Benchmark for BaCo3(P2O7)2 (P21/c)

### Volume
| source | value | notes |
|---|---|---|
| measured | 11.99 Å³/atom | 293 K, diffraction |
| r2SCAN+U | 12.09 Å³/atom | calculated |